Computed values

We ran PBEsol+D3(BJ) on SnCl2F (I4/mmm) (at 2 GPa) and found that its average volume per atom is 27.6 Å³ per atom.
When TaPtSe₄ (P-3m1, #164) is calculated with rev-vdW-DF2, the average volume per atom is 22.2 Å³ per atom.
We ran DFT (PBEsol) on Y4CoCuS2 (Amm2) and found that its average volume per atom is 20.3 Å³ per atom.
We ran r2SCAN meta-GGA on Ti₅W₃CN₃ (Imm2, #44) (4 GPa) and found that its average volume per atom is 12.2 Å³ per atom.
When Sr2Ti2Sb2OF2 (I4/mmm) is calculated with optB88-vdW, the average volume per atom is 20.0 Å³ per atom.
When Mg₃LuAl₂N₃O₃ (C2/m, #12) is calculated with HSE06 hybrid DFT, the average volume per atom is 9.8 Å³ per atom.
We ran r2SCAN meta-GGA on Ni₄Au₂CuAgPb₈ (C2/m, #12) and found that its average volume per atom is 21.2 Å³ per atom.
We ran DFT (PBEsol) on BaCaHg₂Bi₄ (Imma, #74) and found that its average volume per atom is 29.4 Å³ per atom.
When AuBF₅ (P4/n, #85) is calculated with HSE06+D3(BJ), the average volume per atom is 13.2 Å³ per atom.
Experimentally, MoTe2 (P63/mmc) has a volume of 24.96 Å³/atom (diffraction). We ran SCAN+rVV10 on molybdenum ditelluride (P6₃mc, #186) and found that its average volume per atom is 24.9 Å³ per atom.
When NaAg3ZrSe2S2 (Cmm2) is calculated with PET-MAD-S 1.6+D3(BJ) (machine-learned potential), the average volume per atom is 25.9 Å³ per atom.
Experimentally, unstrained Ti4AlN3 (P63/mmc) has a volume of 11.33 Å³/atom (diffraction). We ran GFN1-xTB (tight binding) on Ti4AlN3 (P63/mmc) (+3% biaxial strain in the (10-10) plane) and found that its average volume per atom is 10.6 Å³ per atom.
We ran r2SCAN meta-GGA on KNa2YCl6 (R3) (-1.5% biaxial strain in the (0001) plane) and found that its average volume per atom is 27.5 Å³ per atom.
When In₇GaP₅As₃ (P3m1, #156) is calculated with SOGGA, the average volume per atom is 25.4 Å³ per atom.
When Mg₂Ga₂S₅ (P-3m1, #164) (+1% (0001) biaxial strain) is calculated with PET-OMat-S+D3(BJ) (machine-learned potential), the average volume per atom is 20.2 Å³ per atom.
We ran PET-OMat-S (machine-learned potential) on InAlN2 (P3m1) and found that its average volume per atom is 13.2 Å³ per atom.